Calculations on CsNbB2O6 (space group Pmn21, no. 31) with r2SCAN0 yield a theoretical least direct gap of 6.35 eV.
With HSE06 hybrid DFT, we obtain for BaFeF4 (space group Cmc21, no. 36) a theoretical least direct gap of 3.92 eV.
With G0W0 from r2SCAN, we obtain for Pb2Nb2O3(SeO3)4 (space group C2/c, no. 15) (single point on the r2SCAN geometry) a theoretical least direct gap of 4.64 eV.
Calculations on K2AgIn3Se6 (space group C2/c, no. 15) with DFT-LDA yield a theoretical least direct gap of 1.03 eV.
Calculations on Ba2GdInSe5 (space group Cmc21) with r2SCAN+rVV10 yield a theoretical least direct gap of 1.55 eV. Experiment gives Ba2GdInSe5 (Cmc21) a band gap of 2.24 eV (diffuse reflectance).
With r2SCAN0, we obtain for ErBiW2O9 (space group Pnma, no. 62) (remark: 4f levels left out) a theoretical least direct gap of 5.43 eV.
Calculations on Cs2HgSn3Se8 (space group P212121) (on the r2SCAN+rVV10 structure) with G0W0 from r2SCAN, plus r2SCAN's shift by spin-orbit coupling yield a theoretical least direct gap of 2.19 eV. In experiments on it, the band gap is 1.96 eV (orthorhombic).
With HSE06 hybrid DFT, we obtain for double perovskite Ca2AlNbO6 a theoretical least direct gap of 5.25 eV.
Calculations on NASICON-type RbTi2(PO4)3 with HSE06 hybrid DFT yield a theoretical least direct gap of 4.49 eV.
With B3LYP, we obtain for Zn2P2S6 (space group C2/m, no. 12) (remark: it relaxed far from the starting structure) a theoretical least direct gap of 3.81 eV.
Calculations on B2 CsAu (single point on the r2SCAN geometry) with CAM-B3LYP yield a theoretical least direct gap of 4.10 eV.
Calculations on zinc-blende BP (space group F-43m) (on the r2SCAN structure) with PBE0 yield a theoretical least direct gap of 5.01 eV. When BP (F-43m) is measured, the smallest direct gap is 4.25 eV (film, photo- and electroreflectance).
With HSE06 hybrid DFT, we obtain for Zn2PN3 (space group Cmc21) (on the r2SCAN structure) a theoretical least direct gap of 4.97 eV.
With SCAN, we obtain for orthorhombic SiS2 a theoretical least direct gap of 3.56 eV.
Calculations on KTaO3 (space group Pm-3m) with vdW-DF2 yield a theoretical least direct gap of 2.78 eV. In experiments on KTaO3 (Pm-3m), the smallest direct gap is 4.35 eV (single crystal, spectroscopic ellipsometry).
Calculations on rock-salt MnO (space group Fm-3m, no. 225) with revTPSS yield a theoretical least direct gap of 1.46 eV.
With r2SCAN0, we obtain for BaNd2ZnO5 (space group I4/mcm, no. 140) (remark: 4f levels left out) a theoretical least direct gap of 5.83 eV.
Calculations on Nb3Se5Cl7 (space group P21/m) (on the r2SCAN+rVV10 structure) with mTASK yield a theoretical least direct gap of 1.75 eV. As measured, it has a band gap of 1.49 eV (monoclinic, 300 K).
Calculations on LiCu3TiS4 (space group P-43m, no. 215) with DFT (PBE) yield a theoretical least direct gap of 1.93 eV.
Calculations on beta-Ag8SnSe6 with HSE06, corrected for spin-orbit coupling (remark: it relaxed far from the starting structure) yield a theoretical least direct gap of 0.70 eV. Experiment gives Ag8SnSe6 (Pmn21) an optical gap of 0.83 eV (β', 295 K, absorption edge).
Calculations on cristobalite-type BPO4 (space group I-4) with AM05 yield a theoretical least direct gap of 7.61 eV.
Calculations on Ba3Ho2P4S16 (space group Pbcn, no. 60) (single point on the r2SCAN geometry) with PBE0 (remark: 4f levels left out) yield a theoretical least direct gap of 4.15 eV.
With LC-ωPBE, we obtain for cubic vacancy-ordered double perovskite Rb2TeI6 (r2SCAN+rVV10 optimized structure) a theoretical least direct gap of 5.82 eV.
Calculations on Y-CsSnI3 with HSE06 hybrid DFT yield a theoretical least direct gap of 2.82 eV.
With HSE06 hybrid DFT, we obtain for monoclinic HfO2 (space group P21/c, no. 14) a theoretical least direct gap of 5.76 eV. In the lab, it shows a smallest direct gap of 5.61 eV (monoclinic, powder, 300 K, diffuse reflectance).
With r2SCAN+D3, we obtain for FeSb2O4 (space group P42/mbc, no. 135) (remark: D3 may have made this false) a theoretical least direct gap of 0.14 eV.
Calculations on LiBH4 (space group Pnma) with PBE0 yield a theoretical least direct gap of 9.07 eV.
With B3LYP, we obtain for alpha-CsPbCl3 a theoretical least direct gap of 3.47 eV.
Calculations on PrScO3 (space group Pnma) with HSEsol (remark: 4f levels left out) yield a theoretical least direct gap of 6.10 eV. Experimentally, it has a band gap of 4.74 eV.
Calculations on beta-UO3 with SCAN (remark: it relaxed far from the starting structure) yield a theoretical least direct gap of 1.79 eV. Experiment gives UO3 (P21) a band gap of 2.17 eV (experimental value quoted from Idriss).
Calculations on CsYHgSe3 (space group Cmcm, no. 63) (r2SCAN+rVV10 optimized structure) with r2SCAN with spin-orbit coupling yield a theoretical least direct gap of 1.80 eV. As measured, it has a band gap of 2.54 eV (single crystal, (001) face, single-crystal optical absorption).
With G0W0 from HSE06, we obtain for w-AlN (single point on the r2SCAN geometry) a theoretical least direct gap of 6.65 eV. Measurements on it find a band gap of 6.2 eV (2H, direct).